Computed values

| crystal | symmetry | functional | remark | formation energy per atom [eV/atom] | experiment |
|---|---|---|---|---|---|
| Rb$_{3}$KTe$_{2}$ | P-4m2 | HSE06 | - | -1.12 | - |
| BaCu$_{2}$B$_{2}$ | I4/mmm | MS2 | doubtful: it includes the strain energy of another functional's geometry | 0.33 | - |
| CsCl-type RhGa | - | RPA@PBEsol | doubtful: it includes the strain energy of another functional's geometry | -0.75 | formation enthalpy = -146.4 kJ/mol, or -0.7587 eV/atom (powder, high-temperature direct synthesis calorimetry) |
| La$_{2}$PtPdP$_{2}$ | P-6m2 | BLYP | - | -1.34 | - |
| InGeGaTe$_{3}$ | P3m1 | r2SCAN | - | -0.19 | - |
| Ca$_{2}$LaN$_{2}$ | R-3m | rVV10 | - | -1.07 | - |
| beta-Mg$_{2}$P$_{2}$O$_{7}$ | C2/m | HSE06 | - | -2.73 | - |
| ZrPtS$_{3}$Te | P3m1 | LDA | - | -1.12 | - |
| trigonal Br6Cu2Th | P-31m | MACE-MPA-0+D3(BJ) (machine-learned potential) | - | -1.25 | - |
| CdAl$_{4}$N$_{4}$Te | R3m | PET-OMAD-S (machine-learned potential) | - | -1.03 | - |
| Ti$_{2}$Ga | Immm | LDA | doubtful: it includes the strain energy of another functional's geometry | -0.40 | Ti2Ga (P63/mmc): formation enthalpy = -117 kJ/mol (give or take 0.015, by high-temperature direct synthesis calorimetry) |
| Cd$_{3}$Sn$_{3}$Se$_{5}$Te | P3m1 | r²SCAN+SOC | doubtful: it includes the strain energy of another functional's geometry | -0.42 | - |
| Al$_{2}$SeS | P2/m | SCAN+rVV10 | - | -0.93 | - |
| RuCoNi$_{2}$Si$_{8}$ | P4/mmm | PBEsol | - | -0.49 | - |
| Ti$_{4}$GaC$_{2}$S | P-6m2 | r²SCAN+rVV10 | - | -1.20 | - |
| YGaN$_{2}$ | R3m | r2SCAN | - | -0.97 | - |
| Cd$_{2}$SSe | P3m1 | optB86b-vdW | - | -0.62 | - |
| Mg4CdZnO6 | C2/m | HSE06 | - | -2.23 | - |
| CaCdSn | P6$_{3}$mc | vdW-DF-cx | - | -0.58 | - |
| W$_{2}$B$_{3}$ | Imm2 | SevenNet-l3i5 (machine-learned potential) | - | -0.32 | - |
| RbNa$_{2}$H$_{3}$ | Immm | r²SCAN+D4 | - | -0.29 | - |
| Ba$_{2}$AlGa$_{3}$O$_{8}$ | P1 | r2SCAN | - | -2.66 | - |
| Nb$_{2}$V$_{3}$Ni | R-3m | r²SCAN+rVV10 | - | -0.10 | - |
| KRbAuBr3I | Pm | SOGGA11 | - | -0.98 | - |